[GGA-PBE] CrN in I4/mmm (remark: doubtful): density of states within about 0.4 eV of the Fermi level = 0.552 states/eV per atom
[LDA] V3Au2S6Te in P-62m (remark: doubtful: the average over energy may be far from the value at the Fermi level itself, and can even change the other way): density of states within about 0.4 eV of the Fermi level = 0.384 states/eV per atom
[optB88-vdW] HfZr3AlN3 (hafnium zirconium aluminum nitride) in P-6m2: density of states within about 0.4 eV of the Fermi level = 0.262 states/eV per atom
[GGA-PBE] LaMnSi in P4/nmm, spins ferromagnetic: density of states within about 0.4 eV of the Fermi level = 0.817 states/eV per atom, spin polarisation near the Fermi level = -46.78 %, largest spin moment on one atom = 1.836 μB; vs expt.: LaMnSi (P4/nmm): ordered moment 3.27 μB (powder, for Mn, 1.4 K, neutron diffraction)
[GGA-PBEsol] PdNi3Si8 in Cmmm: density of states within about 0.4 eV of the Fermi level = 0.306 states/eV per atom
[optB88-vdW] CaLaC12 (calcium lanthanum carbide) in P4/mmm, on the lattice of SrLaC12: density of states within about 0.4 eV of the Fermi level = 0.615 states/eV per atom
[r²SCAN] Ru-Ir-Co compound Ru2IrCo in P3m1, -1% biaxial strain in the (0001) plane: density of states within about 0.4 eV of the Fermi level = 0.890 states/eV per atom, spin polarisation near the Fermi level = -12.66 %, largest spin moment on one atom = 2.086 μB
[r2SCAN+D3(BJ)-ATM] VW2NbS8 (vanadium tungsten niobium sulfide) in Pmm2, -0.8% biaxial strain in the (010) plane: density of states within about 0.4 eV of the Fermi level = 0.175 states/eV per atom, spin polarisation near the Fermi level = -31.36 %, largest spin moment on one atom = 1.018 μB
[GGA-PBE] Mn in Fmmm, at 20 GPa: density of states within about 0.4 eV of the Fermi level = 1.718 states/eV per atom, largest spin moment on one atom = 0.951 μB; vs expt.: Mn (I-43m) at ambient pressure: ordered moment 0.6 μB (for Mn)
[GGA-PBE] HfNbTi2O8 in Pm, +1.2% shear strain between [100] and [010] (remark: doubtful): density of states within about 0.4 eV of the Fermi level = 0.333 states/eV per atom, spin polarisation near the Fermi level = 38.25 %
[revPBE] La-Ni-Al compound La2NiAl8 in P4/mmm: density of states within about 0.4 eV of the Fermi level = 0.397 states/eV per atom
[GGA-PBE] CuRu2P2I2 in F-43m, -0.5% uniaxial strain along [111]: density of states within about 0.4 eV of the Fermi level = 0.437 states/eV per atom, energy relative to the unstrained cell = 0.218 meV/atom
[r²SCAN] Nb3Ta3C2B4 in P-3m1: density of states within about 0.4 eV of the Fermi level = 0.312 states/eV per atom
[rev-vdW-DF2] Y-124 (Cu4YBa2O8): density of states within about 0.4 eV of the Fermi level = 0.258 states/eV per atom
[rev-vdW-DF2] K2AgF4 in Cmmm (remark: doubtful): density of states within about 0.4 eV of the Fermi level = 0.443 states/eV per atom
[PBE+U] AgF2, sheet: density of states within about 0.4 eV of the Fermi level = 0.619 states/eV per atom